At the PET-OMAD-S (machine-learned potential) level, Ga3AlPSb3 (R3m, no. 160) shows a Hill-averaged shear modulus GH of 28.03 GPa, a Young's modulus E in the Hill approximation of 71.57 GPa, a C11 of 94.22 GPa, a C12 of 34.14 GPa, a C13 of 29.34 GPa and a C33 of 107.0 GPa.

At the MACE-MPA-0 (machine-learned potential) level, Cu3Ag2Zn (Cmmm, no. 65) (remark: doubtful: it relaxed to a cell whose proportions differ from the given one's by over 8%) shows a Hill-averaged shear modulus GH of 27.43 GPa, a Young's modulus E in the Hill approximation of 75.68 GPa, a νH of 0.379, an aggregate compressional wave velocity VP of 3.948 km s⁻¹, a shear sound speed (polycrystalline) of 1.740 km s⁻¹ and a Debye temperature from elastic constants of 240.3 K.

According to PET-OMAD-S (machine-learned potential), ZrPdGe (P-6m2, no. 187) has a Hill-averaged shear modulus GH of 63.08 GPa, a Young's modulus E in the Hill approximation of 165.2 GPa, a ΔE relative to Pnma of 131.4 meV/atom, a νH of 0.310, an aggregate compressional wave velocity VP of 5.090 km s⁻¹ and a shear sound speed (polycrystalline) of 2.672 km s⁻¹.

At the MACE-MPA-0 (machine-learned potential) level, CaMg3La2Ni4 (C222) shows a Hill-averaged shear modulus GH of 22.20 GPa, a Young's modulus E in the Hill approximation of 58.92 GPa, a νH of 0.327, an aggregate compressional wave velocity VP of 4.179 km s⁻¹, a shear sound speed (polycrystalline) of 2.120 km s⁻¹ and a Debye temperature from elastic constants of 256.3 K.

At the PET-MAD-S 1.6+D3(BJ) (machine-learned potential) level, RbAu2As (Cmcm) shows a Hill-averaged shear modulus GH of 8.72 GPa, a Young's modulus E in the Hill approximation of 23.50 GPa, a νH of 0.348, an aggregate compressional wave velocity VP of 2.199 km s⁻¹, a shear sound speed (polycrystalline) of 1.063 km s⁻¹ and a Debye temperature from elastic constants of 114.7 K.

At the SevenNet-l3i5 (machine-learned potential) level, Cu2GeO3 (Cc, no. 9) (remark: doubtful: it relaxed to a cell whose proportions differ from the given one's by over 8%) shows a Hill-averaged shear modulus GH of 17.37 GPa, a Young's modulus E in the Hill approximation of 48.55 GPa, a νH of 0.397, an aggregate compressional wave velocity VP of 4.429 km s⁻¹, a shear sound speed (polycrystalline) of 1.827 km s⁻¹ and a Debye temperature from elastic constants of 260.6 K.

According to r2SCAN, ScBr3 (P6_3/m, no. 176) has a Hill-averaged shear modulus GH of 6.60 GPa, a Young's modulus E in the Hill approximation of 16.06 GPa, a C11 of 6.95 GPa, a C12 of 1.84 GPa and a C13 of 3.75 GPa.

At the r2SCAN level, NbSi2 (P6/mmm, no. 191) shows a Hill-averaged shear modulus GH of 52.06 GPa, a Young's modulus E in the Hill approximation of 141.3 GPa, a ΔE relative to P6422 of 509.6 meV/atom and a νH of 0.357. Experiment gives NbSi2 (P6222) a shear modulus of 153.2 GPa (single crystal, resonant ultrasound spectroscopy) and a Young's modulus of 362.8 GPa. Experiment gives NbSi2 (P6422) a Poisson's ratio of 0.18 (single crystal, isotropic average of resonant ultrasound elastic constants).